Calculated properties

formula; symmetry; system; functional; remark; result; observed
RuCo3; P-6m2; -; DFT (PBE); -; "N(E) within ~0.2 eV of E_F 1.210 states/eV per atom; avg. Fermi velocity v_F 2.805 10⁵ m/s; spin polarization near E_F -34.09 %; largest atomic spin magnetic moment 1.715 μB; direction-averaged Drude plasma frequency 5.685 eV; free-carrier plasma energy in the ab plane 6.141 eV"; -
In2AlGaSe6; P-6m2; -; SevenNet-0 (machine-learned potential); -; E_form -0.5 eV atom⁻¹; -
indium(III) nitride; -; (0001) biaxial strain, ε = +0.5%; DFT (PBEsol); -; "lattice parameter along the a axis 3.549 Å; lattice constant c 5.680 Å; density 6.906 g cm⁻³; average nearest-neighbour interatomic distance 2.158 Å; distance from nitrogen to the closest atom in its first coordination shell 2.158 Å; first-shell N bond distance (max.) 2.164 Å"; "unstrained InN (hexagonal, P63mc): a = 3.533, c = 5.693 Å; unstrained InN (wurtzite, P63mc): density 6.91 g/cm³ (X-ray)"
2H-WS2; P63/mmc; -; rVV10; -; m_h* (harmonic average over directions) 0.677 m0; WS2 (single layer, P63/mmc): hole mass 0.4 m_e (monolayer, film, 110 K, ARPES)
beta-zinc pyrovanadate; C2/m; P = 3 GPa; DFT (PBEsol); -; theoretical direct gap E_g,dir 2.165 eV; -
Ta2CN; P-6m2; +2.4% uniaxial strain along [0001]; optB88-vdW; without LO-TO splitting; maximum zone-center phonon frequency (no LO-TO splitting) 617 cm^-1; -
Cd4Zn2S3Se3; P3m1; -; PET-OMAD-S (machine-learned potential); without LO-TO splitting; maximum zone-center phonon frequency (no LO-TO splitting) 316 cm^-1; -
3C-silicon carbide; F-43m; (001) biaxial strain, ε = +2%; B3LYP; -; theoretical band-gap energy 2.7 eV; unstrained SiC (β, sphalerite, F-43m): band gap 2.3 eV (298 K)